1. monoclinic TaPb2LaO6 [C2/m]: PBEsol lattice constant a 10.04 Å, length of lattice vector b 5.892 Å, length of lattice vector c 6.188 Å, crystal density 9.036 g cm⁻³, mean nearest-neighbor separation 2.128 Å, angle between the a and c axes of the conventional cell 123.5 deg
2. TiO2-II, +0.5% strain applied along the [001] axis: GFN1-xTB (tight binding) atomic volume 9.2 Å3/atom [measured: unstrained TiO2 (P42/mnm): volume 10.40 Å³/atom (diffraction)]
3. C15 Co2Nb [Fd-3m]: PBE DOS within ~0.2 eV of EF 1.636 states/eV per atom, largest local spin magnetic moment μ_spin 0.027 μB, spin polarisation in the vicinity of the Fermi level -3.93 %
4. rhombohedral Ag4SrSb2 [R-3m], in the SrAg4Bi2 lattice: SCAN DOS within ~0.2 eV of EF 0.097 states/eV per atom
5. tetragonal PbAl2MgO6 [P4/mmm], under 1.5 GPa pressure: r²SCAN atomic volume 10.2 Å3/atom
6. orthorhombic Ga4AgAu [Pmn21], biaxially strained by +1.6% in the (010) plane: PBEsol lattice constant a 3.622 Å, length of lattice vector b 6.895 Å, length of lattice vector c 8.582 Å, crystal density 9.044 g cm⁻³, mean nearest-neighbor separation 2.666 Å, minimum first-shell distance around Au 2.609 Å
7. orthorhombic ordered Ge0.5Si0.5O2 [Cmmm]: GW (G0W0@PBEsol) theoretical band gap 5.57 eV
8. As2Te3 [C2/m], +1.6% uniaxial strain along [100]: r2SCAN+rVV10 (remark: without LO-TO splitting) top zone-centre optical mode 204 cm^-1 [measured: unstrained As2Te3 (alpha, monoclinic, C2/m): highest zone-centre phonon 200 cm⁻¹ (powder, 300 K, Raman spectroscopy)]
9. PbFCl-type SrFI: PBEsol+D3(BJ) ε∞ (isotropic average) 3.245, static refractive index n(0) averaged over directions 1.801, ne − no -0.147
10. Ba4MnTaO8 [Cmmm]: r²SCAN net magnetization 0.00 μB per atom
11. NbMo3S6Se2 [P3m1]: r2SCAN+D3(BJ)-ATM (remark: doubtful: it includes the strain energy of another functional's geometry) formation energy from the elements -1.02 eV atom⁻¹
12. orthorhombic ordered SrHf0.5Zr0.5O3 [Amm2]: LDA me* 0.65 m_0